Computed values

compound  symmetry  case  method  volume [Å³/atom]  observed
orthorhombic NiPtGeSi  Pmn21  -  DFT (LDA)  13.9  -
monoclinic Al2ZnCuBe2  Pm  -  PET-OMat-S (machine-learned potential)  13.6  -
rock-salt CaO  -  ε_biax = +1% in the (001) plane  DFT (PBE)  14.4  unstrained CaO (Fm-3m): volume = 13.95 Å³/atom (298 K, diffraction)
tetragonal GaIn2As3  I-4m2  ε_biax = +3% in the (001) plane  DFT (PBE)  28.4  -